First-principles data

MACE-MPA-0 (machine-learned potential) run on magnesium metastannate in No. 12 finished: formation energy = -2.19 eV per atom
PBE+U run on Co₂Rb₂Cs₂O₅ in No. 15 finished: net magnetic moment = 0.00 μB per atom
PET-OMat-S (machine-learned potential) run on Ga₃In₄P₆As in No. 8, applied [010]–[100] shear of +1.12% finished: energy relative to the unstrained cell = 0.430 meV/atom, shear stress = 0.509 GPa
PBEsol run on Mg₂Au₃ in No. 164 finished: density of states within about 0.2 eV of the Fermi level = 0.344 states/eV per atom
LDA run on HfAl₂SrO₆ in No. 123 (remark: doubtful: it includes the strain energy of another functional's geometry) finished: formation energy = -3.30 eV per atom
PBEsol run on GaInS₃ in No. 140 finished: volume = 19.7 Å³ per atom
CHGNet 0.3.0 (machine-learned potential) run on MnTa₄S₈ in No. 194, +2.4% biaxial strain parallel to (0001) finished: volume = 19.5 Å³ per atom
PBE+D3(BJ) run on Ga₃AlN₄ in No. 44 finished: density = 4.877 g/cm³, mean distance to the nearest neighbour = 1.848 Å, lattice constant a = 3.208 Å, lattice constant b = 11.23 Å, lattice constant c = 5.524 Å, mean distance from the Ga site to its 3 nearest neighbours = 1.862 Å
MACE-MPA-0 (machine-learned potential) run on SnAu₅ in No. 155, -0.8% biaxial strain parallel to (10-10) finished: volume = 19.0 Å³ per atom [expt.: unstrained SnAu5 (R32): volume = 17.88 Å³/atom (diffraction)]
PBE run on Rh in Fm-3m finished: bulk modulus = 258 GPa [expt.: bulk modulus = 270.4 GPa (300 K)]
HSE06 run on aluminium niobate in No. 115 finished: calculated band gap = 3.62 eV
r2SCAN run on NbTaP₂ in No. 5 finished: volume = 15.8 Å³ per atom